crystal, symmetry, expt., functional, result
trigonal tellurium, "P3121, No. 152", volume = 34.00 Å³/atom (diffraction), revTPSS, V/N 34 Å³/atom
KSb, "P21/c, No. 14", "a = 7.156, b = 6.917, c = 13.355 Å (diffraction, on the paper's own axes)", LAK, "lattice parameter a 7.341 angstrom; b-axis lattice constant 7.032 angstrom; cell length c 13.629 angstrom; ∠(a, c) 115.79 deg"
B19 TiPt, -, TiPt (Pm-3m): volume = 16.26 Å³/atom (diffraction), "PET-OMATPES (a learned potential that was trained on r2SCAN), at its own relaxed structure and not DFT's", V/N 15 Å³/atom
B1 cerium(III) nitride, -, -, DFT (PBEsol), magnetic moment per atom 0.0 μB/atom
Ba2BiInS5, "Cmc21, No. 36", -, optB88-vdW, E_form -1.4 eV per atom
chromic sulphate (Cr2(SO4)3), "R-3, No. 148", "a = 8.132, c = 21.943 Å (hexagonal)", DFT (LDA), lattice parameter a 8.021 angstrom; cell length c 21.743 angstrom
NbFeSb, F-43m, -, r2SCAN+rVV10, bulk modulus K 184 GPa
chalcopyrite manganese germanium diarsenide, -, -, r2SCAN0, computed E_gap 2.6 eV
Cs2MgGe3Se8, "P212121, No. 19", "a = 7.663, b = 12.724, c = 17.772 Å (293 K, diffraction, on the paper's own axes)", LAK, lattice parameter a 7.801 angstrom; b-axis lattice constant 13.087 angstrom; cell length c 18.170 angstrom
orthorhombic yttrium(III) fluoride, "Pnma, No. 62", volume = 11.95 Å³/atom (diffraction), optB86b-vdW, V/N 12 Å³/atom
europium(III) tungstate (Eu2W3O12), "C2/c, No. 15", -, r2SCANh, E_form -2.6 eV per atom
Pb7O4(BO3)Br3, "C2/c, No. 15", -, rVV10, E_form -1.4 eV per atom
fluorite-type strontium dichloride, -, "formation enthalpy = -828 kJ/mol (standard enthalpy, from Born-Haber cycle data)", vdW-DF3-opt2, E_form -2.7 eV per atom
C15 LuFe2, -, a = 7.215 Å (MgCu2 type), DFT (PBE), lattice parameter a 7.141 angstrom
AuTeI, "P21/c, No. 14", "optical gap = 0.9 eV (approximate value, spectral reflectance)", "r2SCAN, corrected for spin-orbit coupling", computed E_gap 1.0 eV
Ga2Sn2S5, "Pna21, No. 33", volume = 23.33 Å³/atom (diffraction), vdW-DF3-opt2, V/N 23 Å³/atom
EuIrGe3, "I4mm, No. 107", -, rVV10, V/N 21 Å³/atom
NaInSe2, "R-3m, No. 166", -, DFT (PBEsol), E_form -0.8 eV per atom
γ-TiAl, P4/mmm, "TiAl (tetragonal P4/mmm): a = 2.831, c = 4.067 Å (phase in multiphase Ta-doped Ti-Al alloy, XRD Rietveld refinement)", hybrid DFT (HSE06), lattice parameter a 2.813 angstrom; cell length c 4.115 angstrom
marcasite-type osmium diphosphide, -, -, r2SCAN+rVV10, computed Eg^dir 1.22 eV
chalcopyrite CGSe, -, "Debye temperature = 262 K (calorimetric, specific heat)", r2SCAN+D4, longitudinal wave velocity vl 4.54 km/s; transverse sound velocity 2.40 km/s; Debye temp. 284 K
cobalt triantimonide (CoSb3), "Im-3, No. 204", bulk modulus = 93 GPa (skutterudite), PBE0, bulk modulus K 95 GPa
GdScS3, Pnma, -, DFT (PBE), E_form -2.0 eV per atom
tetragonal zircon bismuth vanadium tetraoxide, "I41/amd, No. 141", BiVO4 (C2/c): bulk modulus = 150 GPa, "HSEsol, Reuss's bound, as under hydrostatic pressure", bulk modulus K 128 GPa